Calculated properties

In the lab, Mg2SiO4 (forsterite, Pnma) shows a band gap of 8.7 eV (300 K, normal-incidence specular reflectance).
Q: What does HSE06 give for wadsleyite (Mg2SiO4) (Imma)?
A: The calculated bandgap energy is 6.7 eV.

As measured, MnO4W (P2/c) has a volume of 11.58 Å³/atom (diffraction).
Q: What does r²SCAN+U give for monoclinic MnO4W (C2/m)?
A: The volume is 15 Å³ per atom.

Task: estimate the r²SCAN result for the (0 1 0) surface plane of orthorhombic ordered In0.5Ga0.5Sb (Pna2_1).
Answer: specific surface energy 0.4 J/m²

Q: What does r²SCAN give for hexagonal Au2N11Ta12 (P6_3/mmc)?
A: The formation energy is -1.2 eV/atom.

Task: estimate the the study of a defect (r²SCAN, against HSE06's band edges, with one trapped carrier's self-interaction removed) result for a K-for-Ba substitution (K_Ba) in rhombohedral Ba3O9W2 (R-3c).
Answer: dopant formation energy at mid-gap 0.18 eV

Task: estimate the HSE06 result for trigonal Al2CaSe4 (P-3m1).
Answer: calculated bandgap energy 1.7 eV

Task: estimate the r²SCAN result for Ga2Al4O9 (P-3c1).
Answer: magnetization M 0.0 μ_B/atom

Task: estimate the r²SCAN+U result for monoclinic O46W11Y8 (P2).
Answer: ρ 6.23 g/cc

Task: estimate the r²SCAN result for BaBiO3 (R-3).
Answer: formation energy -1.9 eV/atom

Task: estimate the r²SCAN+U result for triclinic La12Mo11O36 (P-1).
Answer: volume 14 Å³ per atom

Task: estimate the r²SCAN+U result for cubic Ba2FeO6Ta (Fm-3m).
Answer: magnetization M 0.0 μ_B/atom

Task: estimate the r²SCAN+rVV10 result for monoclinic F3H3HgO (P2_1/m).
Answer: magnetization M 0.0 μ_B/atom